DFT results

According to PBEsol on HSE06 bands with spin–orbit coupling, AlBN2 (R3m) (at p = 3 GPa) has a 300 K electron mobility averaged over x, y and z of 284.1 cm²/Vs, a μe in the basal plane at 300 K of 235.4 cm²/Vs, a 300 K electron mobility along the crystallographic c-axis of 381.4 cm²/Vs, a μh (300 K, directional average) of 42.15 cm²/Vs, a hole mobility in the ab plane at 300 K of 57.01 cm²/Vs and a hole drift mobility μp (∥ c, T = 300 K) of 12.44 cm²/Vs. At the SevenNet-l3i5 (machine-learned potential) level, A15 Nb3Ge (Pm-3n) (under uniaxial strain of +0.75% in the [110] direction) shows a strain energy per atom of 0.527 meV per atom and an applied uniaxial stress (σ > 0 for tension) of 1.308 GPa. At the HISS level, Mg6Pd2Ga (P-3m1) shows a density of electronic states g(E) within roughly 0.2 eV on either side of the Fermi level of 0.238 states/eV per atom. According to r²SCAN, PdRb2O2 (Immm) has a ΔHf of -1.2 eV atom⁻¹. At the EAM (force field) level, WCu5 (R32) shows a frequency of the lowest Γ-point optical mode (negative values denote imaginary frequencies) of -31.42 1/cm. According to r²SCAN, WLuO4 (P2/c) (at p = 10 GPa) has a first-shell O bond distance (max.) of 2.402 Å and a relative volume variation of -5.308 %. At the rVV10 level, 1T-VS2 shows a frequency of the lowest Γ-point optical mode (negative values denote imaginary frequencies) of 174.8 1/cm. According to MACE-MPA-0 (machine-learned potential), Sn2LaSb (P4/mmm) has a frequency of the lowest Γ-point optical mode (negative values denote imaginary frequencies) of 56.66 1/cm. According to r²SCAN, V2GaCrO8 (C2/m) has an average Cr-site bond length (6 nearest neighbors) of 1.981 Å. At the SG4 level, Cu2ThSr2S5 (C2/m) shows a ΔHf of -1.5 eV atom⁻¹. At the DFT-LDA level, ScTaO4 (I41md) (remark: doubtful: it includes the strain energy of another functional's geometry) shows a ΔHf of -3.5 eV atom⁻¹. According to GGA-PBEsol, Mo5Zr (P4/mmm) has a mass per unit volume of 9.769 g/cm³, an average nearest-neighbour interatomic distance of 2.729 Å, a unit-cell edge length a of 3.165 Å, a unit cell dimension c of 9.686 Å and an average Zr-site bond length (12 nearest neighbors) of 2.957 Å. At the GGA-PBEsol level, GaMoY (P4/nmm) shows a ΔHf of -0.3 eV atom⁻¹. As measured, unstrained BeO (bromellite, P63mc) has a band gap of 10.2 eV. According to HSE, BeO (P4_2/mnm) (+1.5% isotropic strain within the (110) plane) has a theoretical energy gap of 8.9 eV. At the r²SCAN+SOC level, ordered Hf0.5Ti0.5Zn (P4mm) (lattice fixed to that of HfTiAg2) shows a density of electronic states g(E) within roughly 0.2 eV on either side of the Fermi level of 0.659 states/eV per atom and a Fermi-surface average of vF of 3.625 10⁵ m/s. At the HSE level, Ti2GeO (R3m) shows a density of electronic states g(E) within roughly 0.2 eV on either side of the Fermi level of 0.425 states/eV per atom and a Fermi-surface average of vF of 3.527 10⁵ m/s. According to LDA (VWN), Cr3Si-type Nb3Sb (at p = 8 GPa) (remark: doubtful) has a density of electronic states g(E) within roughly 0.2 eV on either side of the Fermi level of 0.577 states/eV per atom. At the r²SCAN level, Na3PO4 (I-42m) shows a low-frequency dielectric constant of 5. According to PBEsol+SOC, φ-AgIn2 (I4/mcm) has a density of electronic states g(E) within roughly 0.2 eV on either side of the Fermi level of 0.399 states/eV per atom. At the r²SCAN level, CrTiZr2Hf4N4 (Imm2) (remark: doubtful: the cell and its end members may not have kept one structure) shows an energy of mixing ΔE_mix (reference states: Hf2ZrTiN2 and Hf2ZrCrN2, both in space group Amm2) of 8.646 meV per atom. At the r²SCAN level, PdNiPt4Fe6 (I4/mmm) shows a ΔHf of -0.2 eV atom⁻¹. At the MACE-MPA-0 (machine-learned potential) level, NbSiAs (P4/nmm) ((110) in-plane biaxial strain of -3%, no out-of-plane cell relaxation) shows a strain energy per atom of 46.39 meV per atom and an average in-plane normal stress (+ tensile, − compressive) of -16.11 GPa. At the AM05 level, In4N3Sb (P3m1) (on the lattice of In4N3As) shows a density of electronic states g(E) within roughly 0.2 eV on either side of the Fermi level of 0.233 states/eV per atom. Experiment gives unstrained TiSe2 (P-3m1) a band gap of 0.07 eV. At the DFT-LDA level, TiSe2 (P6_3mc) ((0001) in-plane biaxial strain of +1.6%, no out-of-plane cell relaxation) shows a theoretical energy gap of 0.0 eV.